DFT (LDA) predicts that Ni2CoSi6 in I4/mmm has a density of states within about 0.2 eV of the Fermi level of 0.155 states/eV per atom. DFT-PBE predicts that ordered W0.25Mo0.75N in Fmm2 has a calculated band gap of 0.00 eV. PET-OMAD-S+D3(BJ) (machine-learned potential) predicts that β-germanium nitride has a volume of 12.2 Å³/atom. SevenNet-0 (machine-learned potential) gives PtIr3Cu6 in P-6m2 (6 GPa) a volume of 13.1 Å³/atom. DFT-PBEsol gives niobium dioxide in I4_1/amd (+1.5% equibiaxial strain in (001)) a volume of 11.9 Å³/atom. As measured, unstrained NbO2 (I41/a) has a volume of 11.72 Å³/atom (diffraction). DFT-PBEsol gives MnCoFe2 in R-3m (remark: doubtful) a density of 9.123 g/cm³, a mean distance to the nearest neighbour of 2.431 Å, a lattice constant a of 2.436 Å, a lattice constant c of 23.97 Å and a mean distance from the Mn site to its 12 nearest neighbours of 2.433 Å. PBE0 predicts that SnHfSSe3 in P3m1 ((0001) biaxial strain, ε_∥ = +2%, ε_⊥ = 0) has a calculated band gap of 1.94 eV. DFT-PBE gives tetragonal calcium titanate perovskite (-2% strain applied along the [110] axis) a hole mass (harmonic mean over directions) of 0.676 m_e, an energy relative to the unstrained cell of 4.194 meV/atom and a uniaxial stress, positive in tension of -5.717 GPa. MACE-MPA-0 (machine-learned potential) predicts that AgCa2O6I in Fm-3m has a formation energy of -1.43 eV/atom. DFT-PBE predicts that TiZrHf3N5 in Imm2 ([010], [100] shear strain component = +2.25%) has a density of states within about 0.2 eV of the Fermi level of 0.347 states/eV per atom, an energy relative to the unstrained cell of 2.249 meV/atom and a shear stress of 2.857 GPa. WC gives NbZr2HfO8 in I-4 (remark: doubtful) a density of states within about 0.4 eV of the Fermi level of 0.328 states/eV per atom. MACE-MPA-0 (machine-learned potential) predicts that wurtzite aluminum antimonide has a volume of 29.9 Å³/atom. Experimentally, AlSb (F-43m) has a volume of 28.86 Å³/atom (diffraction). DFT (LDA) predicts that InBa2SbO6 in P4/mmm has a formation energy of -2.44 eV/atom. PBEsol+D3 gives Al2CS in P3m1 ((11-20) biaxial strain, ε_∥ = -2.4%, ε_⊥ = 0) (remark: doubtful) a hole mass (harmonic mean over directions) of 0.544 m_e. WC predicts that PbCs2Se3 in C2/m (3 GPa) has a volume of 33.1 Å³/atom. PET-MAD-S 1.6+D3(BJ) (machine-learned potential) gives ordered Si0.5Ge0.5O2 in Cmmm (-2.25% equibiaxial strain in (001)) a volume of 8.2 Å³/atom. LAK predicts that TiZrHf2S8 in Pmm2 (4.5 GPa) has a calculated band gap of 0.92 eV. hybrid DFT (HSE06) gives GaInSc2O6 in R3 (-3% strain applied along the [0001] axis) a calculated band gap of 4.92 eV. DFT-PBEsol predicts that AlGaInSb3 in P3m1 has a volume of 30.8 Å³/atom. DFT-PBE gives CuBa2Te3 in P-6 a density of states at the Fermi level of 1.515 states/eV per atom. DFT-PBEsol gives Fe3Al3Se4O4 in R3m a density of states within about 0.4 eV of the Fermi level of 0.408 states/eV per atom, a spin polarisation near the Fermi level of -21.27 % and a largest spin moment on one atom of 2.890 μB. DFT-PBE predicts that CuNiRh in I4mm (+2% equibiaxial strain in (001)) has a volume of 12.6 Å³/atom. DFT-PBE predicts that sulvanite-type copper tantalum selenide in P-43m (-1.5% strain applied along the [111] axis) has an energy relative to the unstrained cell of 0.927 meV/atom. DFT (r2SCAN) gives In3P2As in I-4m2 (+0.8% biaxial strain in the (100) plane) a lattice constant c of 18.04 Å, a density of 4.947 g/cm³, a mean distance to the nearest neighbour of 2.584 Å, a shortest distance from As to its first shell of neighbours of 2.630 Å, a longest distance from As to its first shell of neighbours of 2.637 Å and a strain normal to the (100) plane of -0.530 %.